Simulation summary

When CaZr4(PO4)6 (R-3) is calculated with r2SCAN, the average volume per atom is 14.7 A^3/atom. We ran PBEsol on NH4Ga3F9 (P63mc) and found that its average volume per atom is 10.8 A^3/atom. We ran HSE06 on columbite-type magnesium metavanadate and found that its average volume per atom is 10.0 A^3/atom. Experiment gives MgV2O6 (C2/m) a volume of 11.28 Å³/atom (diffraction). We ran r2SCAN on SmPd5Au4 (P4/m) and found that its average volume per atom is 17.1 A^3/atom.